Calculated properties

CaMg2F6 in P-31m
functional: HSE06
calculated band gap: 9.53 eV

K3Bi4Te8 in R-3m, (01-12) surface
functional: r2SCAN
surface energy per unit area: 0.17 J/m2

RhIr6Al in Fm-3m, interstitial H
functional: r2SCAN
H binding energy (one added atom): -0.74 eV
excess volume of the cell with one added H atom over the pristine cell: 2.7 Å^3
net spin moment change of the simulation cell after inserting one hydrogen atom: 0.00 μB

AlSb, doped with 10^18.6 cm⁻³ Zn, grown at 600 °C with anion share 0.55
functional: our DFT code (r2SCAN)
log₁₀ of the free-hole density nh in cm⁻³: 18.60
EA − EV: 0.0334 eV
log10 of the compensating charge density in e/cm³: 12.08
thermodynamic supersaturation: -0.602 eV

CeIr in Cmcm
functional: r2SCAN+rVV10
E_form: -0.81 eV atom⁻¹

SrCrO3 in P4/mmm
functional: r2SCAN+U
D_calc: 5.59 g/cm³

ordered Hg0.5Cd0.5O(1 1 -1) surface in C2/m
functional: r2SCAN+rVV10
ionization potential: 5.46 eV

TiN: the TiN(001) surface with 1 Cl, 1 O and 1 H added, and 1 Ti removed, structure 6c2e8c
functional: our DFT code (PBEsol)
E − E_initial: 1.64 eV

TlBiO2(NO3)2 in I2_12_12_1
functional: r2SCAN+rVV10
E_form: -0.65 eV atom⁻¹

TlPO4 in Cmcm
functional: r2SCAN+rVV10
D_calc: 6.44 g/cm³
formation energy ΔEcp relative to the most competing phases: -34 meV per atom
cohesive energy of the solid: 4.69 eV atom⁻¹

ZnTe, doped with 10^16.9 cm⁻³ Cu, grown at 520 °C with anion share 1
functional: VASP (PBEsol)
log₁₀ of the free-hole density nh in cm⁻³: 18.12
EA − EV: 0.0622 eV
thermodynamic supersaturation: -0.820 eV

La2W3O12 in C2/c
functional: r2SCAN
D_calc: 6.56 g/cm³
formation energy ΔEcp relative to the most competing phases: -4 meV per atom
cohesive energy of the solid: 6.74 eV atom⁻¹
lab value: density 6570 kg/m³

Nd2O2Te in I4/mmm
functional: r2SCAN+rVV10
volume per atom: 21.1 A^3/atom
lab value: volume 20.75 Å³/atom (diffraction)

La2O2Te in I4/mmm, Sr atom occupying a La lattice site
functional: r2SCAN, against HSE06's band edges
donor CTL below the CB minimum: 2.78 eV

Zr3Mo2Ga3B in P6_3/mcm
functional: r2SCAN
magnetic moment: 0.00 μB per atom

Ir(111) covered with a layer of Pd3Au
functional: VASP (RPBE)
d-band center: -2.02 eV
lowest exchange energy Eex with the second layer: 0.99 eV
OH scaling-relation residual: 0.12 eV
oxygen reduction overpotential: 0.579 V

AgZn2AlS4 in I-42m
functional: HSE06
calculated band gap: 3.04 eV

SiC: 4H-SiC with 1 B and 1 N added, and 1 C removed, structure 85a268
functional: our DFT code (PBEsol)
E − E_initial: -0.45 eV

LaTh3N5 in R3m
functional: r2SCAN
magnetic moment: 0.00 μB per atom

PdAs2 in Pa-3
functional: r2SCAN
magnetic moment: 0.00 μB per atom

Br|Si2|F at +2% strain with 25×10¹² electrons per cm²
functional: Quantum ESPRESSO (PBE, charged gate)
Stark shift of the band gap: 0 meV

TlOCl in R-3m
functional: r2SCAN+rVV10
D_calc: 7.53 g/cm³
formation energy ΔEcp relative to the most competing phases: -2 meV per atom
cohesive energy of the solid: 3.06 eV atom⁻¹

NaGaSnS4 in I-4
functional: r2SCAN
E_form: -0.83 eV atom⁻¹

ZnAl2Se3S in R-3m
functional: G0W0 from r2SCAN
calculated QP gap at the G0W0 level: 3.09 eV

Pd2ZrAl in R-3m
functional: r2SCAN
E_form: -0.84 eV atom⁻¹

CdSb2O4 in P2_1/m
functional: r2SCAN+D4
magnetic moment: 0.00 μB per atom

CeThO4 in R-3m
functional: r2SCAN+rVV10
D_calc: 8.70 g/cm³
formation energy ΔEcp relative to the most competing phases: 98 meV per atom
cohesive energy of the solid: 7.59 eV atom⁻¹

SnSiO3(0001) surface in R-3
functional: DD-RSH-CAM, with the vacuum from r2SCAN+rVV10
ionization energy (IE) calculated with the DD-RSH-CAM hybrid functional: 5.11 eV
electron affinity χ calculated with DD-RSH-CAM: 2.12 eV

SnIF in Pnma
functional: r2SCAN
D_calc: 5.06 g/cm³
formation energy ΔEcp relative to the most competing phases: 30 meV per atom
cohesive energy of the solid: 3.24 eV atom⁻¹

LiNi2P2(0 0 1) surface in I4/mmm, treated as non-magnetic
functional: PBE
electron work function: 3.74 eV

AlIn3AsSb3
functional: VASP (mBJ)
log10 of the phononless electron Auger coefficient: -28.63 cm⁶/s
base-10 logarithm of the direct hole Auger coefficient: -29.05 cm⁶/s
lowest indirect valley (X or L) energy above the direct valley: 0.0570 eV

SrCuSb in P63/mmc
functional: HSE06
calculated minimum vertical gap between the valence and conduction bands: 0.99 eV